Computed values

Calculations on HfZr2O6 (space group P-3m1) (at 2 GPa) with PET-OMat-S (machine-learned potential) yield a volume of 11.0 Å3/atom. When LiTaO3 (R3c) is measured, the volume is 10.57 Å³/atom (293 K, diffraction). With PBEsol, we obtain for ilmenite-type lithium tantalate (space group R$\bar{3}$) a volume of 11.1 Å3/atom. Calculations on ordered Zr$_{0.25}$Ti$_{0.75}$O$_2$ (space group P1) (-0.5% (001) biaxial strain) with GFN1-xTB (tight binding) (remark: doubtful: it relaxed to a cell whose proportions differ from the given one's by over 8%) yield a volume of 11.3 Å3/atom. With PBE+D3(BJ), we obtain for InAlPAs (space group R3m) a volume of 24.2 Å3/atom. Calculations on GeO$_{12}$Si$_4$Sn (space group C2) with MACE-MPA-0+D3(BJ) (machine-learned potential) yield a volume of 13.5 Å3/atom. In experiments on CuNbO3 (C2/m), the volume is 13.54 Å³/atom (diffraction). With MACE-MPA-0 (machine-learned potential), we obtain for CuNbO$_3$ (space group R$\bar{3}$c) a volume of 11.6 Å3/atom. Experiment gives CdS (F-43m) a volume of 24.81 Å³/atom (diffraction). Calculations on rock salt cadmium sulfide (space group Fm$\bar{3}$m) (starting from the Pmmn structure) with PBEsol yield a volume of 19.7 Å3/atom. With PBEsol, we obtain for AlAs$_3$Ga$_2$ (space group Imm2) (-1% (001) biaxial strain) a volume of 22.5 Å3/atom. As measured, Ba2CoMoO6 (Fm-3m) at ambient pressure has a volume of 13.22 Å³/atom (diffraction). Calculations on Ba2CoMoO6 (space group Fm-3m) (at 5 GPa) with vdW-DF2 yield a volume of 13.7 Å3/atom. With PBEsol+D3, we obtain for Cd5S2Se2Te (space group I-4m2) (-4.5% uniaxial strain along [001]) a volume of 26.6 Å3/atom. Calculations on Fe$_2$Ni$_4$PdPt (space group Pmmm) (-2% (001) biaxial strain) with PBEsol yield a volume of 11.7 Å3/atom. With PBEsol, we obtain for ordered Ge$_{0.75}$Si$_{0.25}$O$_2$ (space group R$\bar{3}$) (+2.4% (0001) biaxial strain) a volume of 8.6 Å3/atom. Measurements on TiN (Fm-3m) find a volume of 9.49 Å³/atom (diffraction). With PBE, we obtain for rock-salt TiN (space group Fm-3m) a volume of 9.6 Å3/atom. When unstrained NaNbO3 (Pbcm) is measured, the volume is 11.88 Å³/atom (diffraction). Calculations on NaNbO3 (space group R3m) (-0.75% biaxial strain in the (0001) plane) with SevenNet-0 (machine-learned potential) yield a volume of 13.0 Å3/atom. With SevenNet-l3i5 (machine-learned potential), we obtain for Al$_2$BaO$_6$Zr (space group R32) (under an applied pressure of 12 GPa) a volume of 10.4 Å3/atom. Calculations on GeSiSn (space group P3m1) (+1.2% [0001] uniaxial strain) with PET-MAD-S 1.6 (machine-learned potential) yield a volume of 26.0 Å3/atom. Calculations on Ba$_2$O$_6$TiZr (space group Pmm2) (+1.5% [001] uniaxial strain) with r2SCAN yield a volume of 14.1 Å3/atom. With PBEsol, we obtain for Sb$_3$Y$_5$ (space group P6$_3$/mcm) (+2% [1$\bar{1}$00] uniaxial strain) a volume of 26.8 Å3/atom. With PBE, we obtain for SnGeSi2O8 (space group C2) (-1.5% biaxial strain in the (001) plane) a volume of 15.9 Å3/atom. Experiment gives GaTe (C2/m) a volume of 29.94 Å³/atom (diffraction). With LDA, we obtain for gallium telluride (GaTe) (space group R3m) a volume of 29.2 Å3/atom. With PBEsol, we obtain for Fe5CoNi2B8 (space group Pm) (+1% uniaxial strain along [100]) a volume of 7.7 Å3/atom. With PBE, we obtain for Ga$_3$Mg$_2$O$_8$Sc (space group Cm) (+0.75% (001) biaxial strain) a volume of 11.4 Å3/atom. In experiments on CoGeNa2O4 (Pc), the volume is 13.38 Å³/atom (diffraction). Calculations on CoGeNa$_2$O$_4$ (space group Pmn2$_1$) (without spin polarization) with WC yield a volume of 13.1 Å3/atom. With PET-OMat-S (machine-learned potential), we obtain for Fe$_7$Ni (space group C2/m) (-2% (001) biaxial strain) a volume of 11.2 Å3/atom. With PBE, we obtain for Ag2Cu3PdSn2 (space group Pm) a volume of 16.5 Å3/atom. Calculations on GaIn$_2$P$_3$ (space group I$\bar{4}$m2) (-2% (001) biaxial strain) with r2SCAN yield a volume of 23.3 Å3/atom. Measurements on unstrained AuSn4 (Aea2) find a volume of 24.84 Å³/atom (diffraction). Calculations on η-AuSn$_4$ (space group Ccce) (+1.6% (010) biaxial strain) with PBEsol yield a volume of 25.1 Å3/atom. Calculations on C$_4$NbTa$_2$V (space group Pmm2) with PET-OMAD-S (machine-learned potential) yield a volume of 10.5 Å3/atom. With PBE, we obtain for HfO$_4$V (space group Pc) a volume of 10.8 Å3/atom. Calculations on Al$_6$As$_6$GaSb (space group R3m) (-1.5% (0001) biaxial strain) with PET-OMat-S+D3(BJ) (machine-learned potential) yield a volume of 23.1 Å3/atom. With PBEsol, we obtain for Ga4SbAs3 (space group P-43m) a volume of 24.4 Å3/atom. With PBEsol, we obtain for AsBr₄Cs (space group Cmmm, #65) a volume of 39.5 Å3/atom.